Simulation summary

Q: What does GGA-PBEsol give for O-site Cl (site 2 of 3) in ordered Hf₀.₂₅Ti₀.₇₅O₂ (space group C222, No. 21) (substituted fraction x = 1/24)?
A: The lattice constant a is 5.485 Å, the lattice constant b is 9.721 Å, the lattice constant c is 5.496 Å, the mean distance from the doped site to its 3 nearest neighbours is 2.429 Å and the change in volume per atom is 2.083 %.

Task: estimate the r2SCAN meta-GGA result for hcp ruthenium (space group P6₃/mmc, No. 194).
Answer: lattice constant a 2.707 Å and lattice constant c 4.272 Å
As measured, it has a = 2.706, c = 4.282 Å (hcp, 293 K).

Q: What does GGA-PBEsol give for Sn-site vanadium (site 2 of 2) in SnC (tin carbide) (space group P6₃mc, No. 186) (6.25% V-doped, under +0.8% (0001) epitaxial strain)?
A: The lattice constant a is 3.585 Å, the lattice constant c is 11.49 Å, the mean distance from the doped site to its 4 nearest neighbours is 2.022 Å and the change in volume per atom is -0.896 %.

Task: estimate the PBE+D3(BJ) result for ordered In₀.₇₅Ga₀.₂₅Te₀.₂₅Se₀.₇₅ (space group Cm, No. 8).
Answer: lattice constant a 16.76 Å, lattice constant b 4.055 Å, lattice constant c 7.003 Å, density 5.486 g/cm³, mean distance to the nearest neighbour 2.614 Å and β of the conventional cell 97.84 °

Task: estimate the rVV10 result for Li₃AlGa₂S₃Se₃ (space group Cm, No. 8).
Answer: lattice constant a 6.373 Å, lattice constant b 11.02 Å and lattice constant c 6.613 Å

Task: estimate the GGA-PBE result for Na₄H₃F (space group P4/mmm, No. 123).
Answer: lattice constant a 3.385 Å, lattice constant c 9.571 Å, density 1.726 g/cm³, mean distance to the nearest neighbour 2.374 Å and shortest distance between two atoms 2.360 Å

Q: What does GGA-PBEsol give for As-site Ge (site 1 of 3) in Nb₆As₅P (space group C2, No. 5) (substituted fraction x = 1/15)?
A: The lattice constant a is 4.846 Å, the lattice constant b is 11.51 Å, the lattice constant c is 7.634 Å, the mean distance from the doped site to its 6 nearest neighbours is 2.625 Å and the change in volume per atom is 0.021 %.

Q: What does GGA-PBE give for NaZnH₃ (space group Pm3̄m, No. 221)?
A: The lattice constant a is 3.685 Å, the density is 3.033 g/cm³, the mean distance to the nearest neighbour is 1.995 Å and the mean distance from Na to its 12 nearest neighbours is 2.606 Å.

Q: What does GGA-PBEsol give for hausmannite (manganese(II,III) oxide)?
A: The lattice constant a is 5.662 Å and the lattice constant c is 9.392 Å.
In the lab, Mn3O4 (I41/amd) shows a = 5.75, c = 9.42 Å (tetragonal).

Task: estimate the PBE+D3(BJ) result for Te-site Bi in ordered GaTe₀.₂₅Se₀.₂₅S₀.₅ (space group P3m1, No. 156) (substituted fraction x = 1/4).
Answer: lattice constant a 3.749 Å, lattice constant c 15.97 Å, mean distance from the doped site to its 3 nearest neighbours 2.724 Å and change in volume per atom -0.280 %

Task: estimate the GGA-PBEsol result for ordered In₀.₄Ga₀.₂Al₀.₄As (space group Cm, No. 8).
Answer: lattice constant a 7.151 Å, lattice constant b 4.129 Å and lattice constant c 17.05 Å

Task: estimate the GGA-PBEsol result for Ti₂TaHfSi₄ (space group Pmmm, No. 47).
Answer: lattice constant a 3.629 Å, lattice constant b 4.435 Å, lattice constant c 7.569 Å, density 7.736 g/cm³, mean distance to the nearest neighbour 2.608 Å and mean distance from Hf to its 12 nearest neighbours 2.818 Å

Task: estimate the GGA-PBEsol result for Y substituting for Hf in Hf2CSn MAX phase (space group P63/mmc) (25% Y).
Answer: lattice constant a 3.359 Å, lattice constant c 14.69 Å, mean distance from the doped site to its 3 nearest neighbours 2.429 Å and change in volume per atom 5.915 %

Q: What does r2SCAN meta-GGA give for CoNiAl₂ (space group P2₁, No. 4)?
A: The lattice constant a is 4.562 Å, the lattice constant b is 4.556 Å, the lattice constant c is 4.569 Å, the density is 6.001 g/cm³, the mean distance to the nearest neighbour is 2.375 Å and the β of the conventional cell is 90.29 °.

Task: estimate the r2SCAN meta-GGA result for C-site B (next to 6 Zr) in ordered Zr₀.₇₅Ti₀.₂₅C (space group Pm3̄m, No. 221) (substituted fraction x = 1/16).
Answer: lattice constant a 4.645 Å, mean distance from the doped site to its 6 nearest neighbours 2.355 Å and change in volume per atom 0.673 %

Q: What does GGA-PBE give for InGa4AlN6 (space group Cm)?
A: The lattice constant a is 5.651 Å, the lattice constant b is 9.783 Å and the lattice constant c is 5.296 Å.

Q: What does GGA-PBE give for wurtzite zinc telluride?
A: The lattice constant a is 4.348 Å, the lattice constant c is 7.153 Å, the density is 5.472 g/cm³, the mean distance to the nearest neighbour is 2.668 Å and the shortest distance between two atoms is 2.668 Å.
In experiments on it, a = 4.31, c = 7.09 Å (hexagonal high-temperature form, high-temperature form, above 430 C). In experiments on ZnTe (F-43m), the density is 5.636 g/cm³ (300 K).

Task: estimate the GGA-PBE result for AlBNP (space group P3m1, No. 156).
Answer: lattice constant a 3.175 Å, lattice constant c 5.333 Å, density 2.953 g/cm³, mean distance to the nearest neighbour 1.777 Å and shortest distance between two atoms 1.604 Å

Task: estimate the GGA-PBEsol result for substitutional Ge in alpha-tin (substituted fraction x = 1/32).
Answer: lattice constant a 6.511 Å, mean distance from the doped site to its 4 nearest neighbours 2.684 Å and change in volume per atom -1.179 %

Q: What does r2SCAN meta-GGA give for monoclinic bismuth oxide?
A: The lattice constant a is 5.881 Å, the lattice constant b is 8.178 Å, the lattice constant c is 7.497 Å, the density is 9.308 g/cm³, the mean distance to the nearest neighbour is 2.160 Å and the β of the conventional cell is 112.8 °.
Experiment gives it a = 5.849, b = 8.164, c = 7.504 Å (alpha, monoclinic, 300 K, synchrotron powder XRD, on the paper's own axes) and a density of 9 g/cm³ (bismite).

Task: estimate the GGA-PBE result for BaSr₂P₂O₈ (space group R3̄m, No. 166).
Answer: lattice constant a 5.520 Å and lattice constant c 20.50 Å

Task: estimate the GGA-PBE result for ordered In₀.₅Ga₀.₅As₀.₅Sb₀.₅ (space group R3m, No. 160).
Answer: lattice constant a 4.387 Å and lattice constant c 21.47 Å

Task: estimate the r2SCAN meta-GGA result for Sr substituting for Ba in BaRh2 (space group Fd-3m) (1 in 8).
Answer: lattice constant a 7.852 Å, mean distance from the doped site to its 16 nearest neighbours 3.222 Å and change in volume per atom -0.457 %

Task: estimate the GGA-PBE result for Co-site Zn in Li₂MnCoP₂ (space group P4̄m2, No. 115) (substituted fraction x = 1/8).
Answer: lattice constant a 3.708 Å, lattice constant c 5.917 Å, mean distance from the doped site to its 4 nearest neighbours 2.393 Å and change in volume per atom 0.688 %

Q: What does GGA-PBEsol give for a two-dimensional crystal of BC₁₅ (pair arrangement: intermediate)?
A: The lattice constant a is 9.939 Å, the height between the outermost atoms is 0.000 Å and the shortest distance between the two B atoms is 2.511 Å.

Q: What does PBE+D3(BJ) give for Sn-site Ta in SnSSe (space group P3̄m1, No. 164) ((0001) biaxial strain ε∥ = -0.8% (ordered-cell indexing), 12.5% Ta)?
A: The lattice constant a is 3.725 Å, the lattice constant c is 11.83 Å, the mean distance from the doped site to its 6 nearest neighbours is 2.547 Å and the change in volume per atom is -0.222 %.

Q: What does GGA-PBE give for S-site I in Al₂S₃ (aluminum sulfide) (space group R3̄c, No. 167) (substituted fraction x = 1/18)?
A: The lattice constant a is 6.140 Å, the lattice constant c is 16.86 Å, the mean distance from the doped site to its 4 nearest neighbours is 2.873 Å and the change in volume per atom is 4.293 %.

Q: What does GGA-PBE give for Ta-site Nb (next to 6 Si, 2 Ta and 4 W) in Ta₂WTiSi₄ (space group Pmm2, No. 25) (substituted fraction x = 1/8)?
A: The lattice constant a is 3.009 Å, the lattice constant b is 7.992 Å, the lattice constant c is 5.166 Å, the mean distance from the doped site to its 12 nearest neighbours is 2.813 Å and the change in volume per atom is 0.122 %.

Task: estimate the GGA-PBE result for Li-site Mg (next to 6 Li, 3 P and 3 Sb) in Li₃LaPSb (space group P3m1, No. 156) (x_Mg = 16.7%).
Answer: lattice constant a 4.433 Å, lattice constant c 7.220 Å, mean distance from the doped site to its 12 nearest neighbours 2.924 Å and change in volume per atom 0.087 %

Q: What does GGA-PBEsol give for hexagonal close-packed aluminum?
A: The lattice constant a is 2.841 Å, the lattice constant c is 4.671 Å, the density is 2.746 g/cm³, the mean distance to the nearest neighbour is 2.841 Å and the shortest distance between two atoms is 2.841 Å.
Experimentally, Al (phase not stated) has a density of 2.7 g/cm³ (4.2 K, 99.7% purity).

Q: What does GGA-PBE give for GaPSe₄ (space group I4̄, No. 82)?
A: The lattice constant a is 5.972 Å, the lattice constant c is 9.387 Å, the density is 4.132 g/cm³, the mean distance to the nearest neighbour is 2.277 Å and the shortest distance between two atoms is 2.240 Å.

Q: What does r2SCAN meta-GGA give for Ge-site Al in ordered W₀.₅Mo₀.₅GeSi (space group Cmmm, No. 65) (substituted fraction x = 1/12)?
A: The lattice constant a is 4.616 Å, the lattice constant b is 8.017 Å, the lattice constant c is 4.607 Å, the mean distance from the doped site to its 10 nearest neighbours is 2.666 Å and the change in volume per atom is -0.108 %.